With PBEsol, we obtain for Co3Ni3Cu in P63/m a bulk modulus B of 225 GPa.

Calculations on Sc4NbCo5 in P4/mmm with PET-OMat-S (machine-learned potential) yield a bulk modulus B of 117 GPa.

Calculations on CaLa2CBi in P4/mmm with HISS yield a bulk modulus B of 63 GPa.

Calculations on Ba3Cu2O5 in Immm with PBEsol yield a bulk modulus B of 100 GPa.

Calculations on NiSi in Pmmn with SevenNet-0 (machine-learned potential) (remark: doubtful: it relaxed to a cell whose proportions differ from the given one's by over 8%) yield a bulk modulus B of 170 GPa. When NiSi (Pmmn) is measured, the bulk modulus is 162 GPa (powder, 300 K, diamond anvil cell XRD to 44 GPa).

Calculations on Pt8Te in I4/mmm with PET-OMat-S (machine-learned potential) yield a bulk modulus B of 205 GPa.

With MEAM (force field), we obtain for TiNi2 in P63/mmc a bulk modulus B of 158 GPa.

With MACE-MPA-0 (machine-learned potential), we obtain for HfTaN in P4/nmm a bulk modulus B of 258 GPa.

With PBEsol, we obtain for Nb4WGe3 in I4/mcm a bulk modulus B of 209 GPa.

With PET-OMAD-S (machine-learned potential), we obtain for Cd6S5Se in C222 a bulk modulus B of 59 GPa.

With SevenNet-l3i5 (machine-learned potential), we obtain for IrNiSi4 in R-3m a bulk modulus B of 140 GPa.

Calculations on Nb5WMn4 in P4/mmm with PBEsol yield a bulk modulus B of 238 GPa.